Computed values

compound & space group & functional & remark & highest phonon wavenumber at q = 0 (without LO–TO splitting) [cm-1] & experiment \\
\hline
rock salt lithium chloride & - & rev-vdW-DF2 & without LO-TO splitting & 197 & LiCl (Fm-3m): highest zone-centre phonon = 201 cm⁻¹ (film, far-infrared transmission) \\
rock-salt EuSe & Fm-3m & B3LYP & without LO-TO splitting & 110 & zone-centre TO phonon = 127 cm⁻¹ (face centered cubic) \\
zinc blende aluminum phosphide & No. 216 & AM05 & without LO-TO splitting & 433 & zone-centre TO phonon = 54.5 meV (zincblende) \\
gadolinium orthoferrite (GdFeO3) & - & hybrid DFT (HSE06) & without LO-TO splitting & 665 & highest zone-centre phonon = 640.5 cm⁻¹ (powder, 80 K, Raman) \\